Calculated properties

Calculations on MgCuP [P4/nmm] with DFT-LDA yield a formation energy from the elements of -0.46 eV/atom.
With r²SCAN, we obtain for SrCu₃InSe₄ (strontium copper indium selenide) [Ama2] a formation energy from the elements of -0.79 eV/atom.
Calculations on Sr₄In₃AuN₄ (strontium indium gold nitride) [I4mm] (+1.5% biaxial strain in the (001) plane) with r²SCAN yield an out-of-plane strain normal to (001) of -0.758 %.
Calculations on In₂Al₂As₃Sb [Fmm2] with AM05 yield a volume per atom of 27.4 Å3/atom.
Calculations on an ultrathin sheet of CdBr₂ (cadmium bromide) with DFT-LDA yield a CBM depth below vacuum of 4.03 eV.
With r²SCAN, we obtain for Li2UO4 [Cmmm] a formation energy from the elements of -2.80 eV/atom. Measurements on Li2UO4 (Pnma) find a formation enthalpy of -1968.2 kJ/mol (298.15 K).
With HSE, we obtain for wurtzite GaP [P6₃mc] (+4.5% shear strain between [1-100] and [0001]) a mean NN distance of 2.352 Å, a shortest Ga–neighbor distance in the first coordination shell of 2.349 Å and a longest Ga–X distance (X = first-shell neighbor) of 2.376 Å.
Calculations on the Ti-Pt compound TiPt₂ [I4₁/amd] with GGA-PBEsol yield an electronic DOS in a window of about ±0.4 eV centered on the Fermi energy of 0.936 states/eV per atom.
Calculations on RbAlPH [P6₃mc] with GGA-PBEsol yield a formation energy from the elements of -0.47 eV/atom.
Calculations on LiGaS₂ (lithium gallium sulfide) [Pmn2₁] with PET-OMat-S (machine-learned potential) yield a volume per atom of 20.8 Å3/atom. When LiGaS2 (Pna21) is measured, the volume is 19.90 Å³/atom (diffraction).
With optPBE-vdW, we obtain for MnBSi [P21/m] (remark: doubtful: it includes the strain energy of another functional's geometry) a formation energy from the elements of -0.29 eV/atom.
Calculations on MnFeHfGe2 [I-4m2] with HSE yield an electronic DOS in a window of about ±0.2 eV centered on the Fermi energy of 0.240 states/eV per atom, a spin polarization P close to the Fermi level of -4.71 % and a largest local spin magnetic moment μ_spin of 3.750 μ_B.
Calculations on MgAg₂SnS₄ (magnesium silver tin sulfide) [P-42m] with OFR2 yield an effective mass of electrons of 0.16 m₀.
With r²SCAN, we obtain for ZrGeO₄ [I4₁/amd] a bulk modulus of 212 GPa. Experimentally, ZrGeO4 (I41/a) has a bulk modulus of 238 GPa.
Calculations on BaAs₃ (barium arsenide) [P2₁/c] (on the lattice of BaP3) with GGA-PBEsol yield a strong-absorption edge at α = 10 × 10⁴ cm⁻¹ of 0.982 eV, a R at 589 nm of 46.46 %, an index of refraction at 589 nm of 4.059, an extinction coefficient at 589 nm of 2.175, an index of refraction at 193 nm of 1.307 and an extinction coefficient at 193 nm of 2.547.
With PET-OMat-S (machine-learned potential), we obtain for HgMgSe₂ (mercury magnesium selenide) [R3m] (on the lattice of HgMgS2) (remark: without LO-TO splitting) a highest Γ-point phonon frequency of 334 cm-1.
With GGA-PBEsol, we obtain for Hf₂ZrTiN₄ (hafnium zirconium titanium nitride) [C2/m] (+3% biaxial strain in the (100) plane) a volume per atom of 11.4 Å3/atom.
Calculations on MnRu2Ga [R-3m] (+1.5% biaxial strain in the (10-10) plane) with HSE12s yield a calculated energy band gap of 0.00 eV.
Calculations on RbHg₂InTe₄ (rubidium mercury indium telluride) [I222] with GGA-PBEsol (remark: without LO-TO splitting) yield a highest Γ-point phonon frequency of 190 cm-1.
Calculations on ZnY2Pd3 [P4/mmm] with HSE yield a volume per atom of 19.1 Å3/atom.
Calculations on the Ca-Ir-In compound Ca₂Ir₂In [Immm] with PET-OMAD-S (machine-learned potential) yield a bulk modulus of 88 GPa.
Calculations on LaCuO₃ (lanthanum copper oxide) [R-3c] with GGA-PBEsol yield a volume per atom of 11.3 Å3/atom. Experimentally, it has a volume of 11.54 Å³/atom (diffraction).
Calculations on CsAgO (cesium silver oxide) [I4/mmm] (on the lattice of CsAuO) with r²SCAN yield a stiffness matrix element C33 of 46.87 GPa, a stiffness matrix element C44 of 5.55 GPa, a Poisson's ratio from the Hill-averaged bulk and shear moduli of 0.335, an aggregate compressional wave velocity VP of 2.672 km/s, a speed of sound (shear waves, polycrystal) of 1.331 km/s and a Debye temperature (elastic) of 148.2 K.
Calculations on ZnAgSb (zinc silver antimonide) [P6₃mc] with SevenNet-0 (machine-learned potential) (remark: doubtful: it relaxed to a cell whose proportions differ from the given one's by over 8%) yield a bulk modulus of 54 GPa.
With HSE06+D3(BJ), we obtain for C₁₂H₁₆Cl₂AgN₄O₈ [P-1] a calculated energy band gap of 0.00 eV.
Calculations on the Ti-W-Ru compound Ti₅WRu₄ [P4/mmm] with PET-OMat-S (machine-learned potential) yield a bulk modulus of 204 GPa.
Calculations on HfSe₃ (hafnium selenide) [Cmcm] with HSE06+D3 yield a calculated direct band gap of 1.232 eV.
With EAM (force field), we obtain for the Ta-Co compound Ta₂Co [I4/mcm] (-2% biaxial strain in the (110) plane) a volume per atom of 15.4 Å3/atom. When unstrained Ta2Co (I4/mcm) is measured, the volume is 15.49 Å³/atom (diffraction).
With r²SCAN, we obtain for Mo₂IrNiSi₂ (molybdenum iridium nickel silicide) [F-43m] (at 8 GPa) a length of lattice vector a of 11.26 Å, a ρ_calc of 9.285 g/cm^3, a mean NN distance of 2.380 Å, a shortest Ir–neighbor distance in the first coordination shell of 2.428 Å, a longest Ir–X distance (X = first-shell neighbor) of 2.543 Å and a volume change of -3.374 %.
With r²SCAN, we obtain for Rb₂TlPO₄ [Imm2] a volume per atom of 18.9 Å3/atom.
With PET-OMat-S (machine-learned potential), we obtain for MgLi2SiS4 [Ama2] a speed of sound (shear waves, polycrystal) of 2.326 km/s and a Debye temperature (elastic) of 281.3 K.
With PET-OMAD-S (machine-learned potential), we obtain for MoWPt₄Si₆ (molybdenum tungsten platinum silicide) [Pm] a volume per atom of 14.6 Å3/atom.